{"formula": "tetragonal SiGe", "sg": "I-4m2, #119", "xc": "GGA-PBEsol", "DOS within ~0.2 eV of E_F [states/eV per atom]": 0.360}
{"formula": "hexagonal WMoCo6", "sg": "P-6m2, #187", "case": "-1% (0001) biaxial strain", "xc": "RPBE", "DOS within ~0.2 eV of E_F [states/eV per atom]": 0.773, "spin polarisation of the electronic states near the Fermi level [%]": -1.85, "maximum spin magnetic moment on a single atom [μB]": 0.303}
{"formula": "GeSiCSn", "sg": "P3m1", "xc": "PW91", "DOS within ~0.2 eV of E_F [states/eV per atom]": 0.067}
{"formula": "Ba2MgIrO6", "sg": "Fm-3m", "xc": "SCAN", "remark": "not the ground state", "DOS within ~0.2 eV of E_F [states/eV per atom]": 0.860, "maximum spin magnetic moment on a single atom [μB]": 0.000}
{"formula": "tetragonal MoGeSi", "sg": "P4/mmm, #123", "xc": "GGA-PBEsol", "DOS within ~0.2 eV of E_F [states/eV per atom]": 0.147}
{"formula": "monoclinic FePtPdNi", "sg": "P2/m, #10", "case": "uniaxial strain ∥ [100]: +4.5%", "xc": "LDA", "DOS within ~0.2 eV of E_F [states/eV per atom]": 1.107, "Fermi-surface average of v_F [10⁵ m/s]": 2.982, "spin polarisation of the electronic states near the Fermi level [%]": -61.80, "maximum spin magnetic moment on a single atom [μB]": 2.966}
{"formula": "trigonal LiHgB2Si2", "sg": "P-3m1, #164", "case": "at p = 3 GPa", "xc": "GGA-PBE", "DOS within ~0.2 eV of E_F [states/eV per atom]": 0.242}
{"formula": "rock-salt hafnium nitride", "xc": "RPBE", "DOS within ~0.2 eV of E_F [states/eV per atom]": 0.313, "Fermi-surface average of v_F [10⁵ m/s]": 10.65, "G_VRH [GPa]": 149.6, "Young's modulus (Voigt–Reuss–Hill average) [GPa]": 375.9, "c11 [GPa]": 551.1, "c12 [GPa]": 110.7, "expt.": "shear modulus 202 GPa (cubic), Young's modulus 411 GPa (rock salt), C11 679 GPa (295 K, neutron scattering), C12 119 GPa (rock salt)"}
{"formula": "cubic MoC", "sg": "Fm-3m", "case": "on the lattice of NbC", "xc": "GGA-PBEsol", "DOS within ~0.2 eV of E_F [states/eV per atom]": 0.692, "Fermi-surface average of v_F [10⁵ m/s]": 5.437, "maximum spin magnetic moment on a single atom [μB]": 0.000}
{"formula": "hexagonal La2Mn2N3Cl3", "sg": "P-6m2, #187", "case": "lattice fixed to that of In2Mn2N3Cl3", "xc": "r²SCAN", "DOS within ~0.2 eV of E_F [states/eV per atom]": 0.134, "spin polarisation of the electronic states near the Fermi level [%]": 29.97, "maximum spin magnetic moment on a single atom [μB]": 3.785}
{"formula": "AlB2-type ZrB2", "sg": "P6/mmm", "case": "-3.6% biaxial strain in the (0001) plane", "xc": "GGA-PBE", "DOS within ~0.2 eV of E_F [states/eV per atom]": 0.093, "E_strain [meV/atom]": 50.01, "half-trace of the in-plane stress tensor (compression negative) [GPa]": -22.53}
{"formula": "Sb", "sg": "Pm-3m", "case": "at 1.5 GPa", "xc": "r²SCAN", "DOS within ~0.2 eV of E_F [states/eV per atom]": 0.445, "Fermi-surface average of v_F [10⁵ m/s]": 16.76}
{"formula": "tetragonal HfZrN2", "sg": "P4/mmm, #123", "case": "-1% (001) biaxial strain", "xc": "r²SCAN", "DOS within ~0.2 eV of E_F [states/eV per atom]": 0.294, "Fermi-surface average of v_F [10⁵ m/s]": 10.51}
{"formula": "trigonal NbW", "sg": "P3m1, #156", "xc": "GGA-PBEsol", "DOS within ~0.2 eV of E_F [states/eV per atom]": 0.835}
{"formula": "tetragonal ZrNb2CN2", "sg": "I4/mmm, #139", "case": "+1.5% (110) biaxial strain", "xc": "GGA-PBEsol", "DOS within ~0.2 eV of E_F [states/eV per atom]": 0.414, "E_strain [meV/atom]": 10.27, "half-trace of the in-plane stress tensor (compression negative) [GPa]": 9.652}
{"formula": "tetragonal PrOCl (praseodymium oxychloride)", "sg": "P4/nmm, #129", "case": "+1.5% (001) biaxial strain", "xc": "LDA", "DOS within ~0.2 eV of E_F [states/eV per atom]": 3.446, "spin polarisation of the electronic states near the Fermi level [%]": 100, "maximum spin magnetic moment on a single atom [μB]": 1.904, "E_strain [meV/atom]": 3.758, "half-trace of the in-plane stress tensor (compression negative) [GPa]": 1.967}
{"formula": "hexagonal ZrMoS4", "sg": "P-6m2, #187", "case": "uniaxial strain ∥ [0001]: +1.6%, transverse dimensions constant", "xc": "LDA", "remark": "doubtful", "DOS within ~0.2 eV of E_F [states/eV per atom]": 0.174}
{"formula": "orthorhombic TiNb", "sg": "Cmmm, #65", "case": "+1% (010) biaxial strain", "xc": "GGA-PBE", "DOS within ~0.2 eV of E_F [states/eV per atom]": 1.755, "Fermi-surface average of v_F [10⁵ m/s]": 3.526, "E_strain [meV/atom]": 1.355, "half-trace of the in-plane stress tensor (compression negative) [GPa]": 1.575}
{"formula": "Sn3CSi", "sg": "R3m", "xc": "GGA-PBE", "DOS within ~0.2 eV of E_F [states/eV per atom]": 0.230}
{"formula": "hexagonal SbVSe4", "sg": "P-6m2, #187", "case": "+1% (0001) biaxial strain", "xc": "PBE+D3(BJ)", "DOS within ~0.2 eV of E_F [states/eV per atom]": 0.448, "spin polarisation of the electronic states near the Fermi level [%]": -15.77, "maximum spin magnetic moment on a single atom [μB]": 0.996, "E_strain [meV/atom]": 1.687, "half-trace of the in-plane stress tensor (compression negative) [GPa]": 1.194}
{"formula": "B2 NiMn", "xc": "GGA-PBE", "DOS within ~0.2 eV of E_F [states/eV per atom]": 0.763, "Fermi-surface average of v_F [10⁵ m/s]": 3.246, "spin polarisation of the electronic states near the Fermi level [%]": -63.63, "maximum spin magnetic moment on a single atom [μB]": 3.503}
{"formula": "monoclinic ScTaSb2Cl2", "sg": "P2/m, #10", "xc": "PBE+D3(BJ)", "DOS within ~0.2 eV of E_F [states/eV per atom]": 0.493}
{"formula": "cubic V3Mo", "sg": "Fm-3m, #225", "xc": "r²SCAN", "DOS within ~0.2 eV of E_F [states/eV per atom]": 1.405, "Fermi-surface average of v_F [10⁵ m/s]": 4.259}
{"formula": "trigonal Ti2S3Se", "sg": "P3m1, #156", "xc": "LDA", "DOS within ~0.2 eV of E_F [states/eV per atom]": 0.273}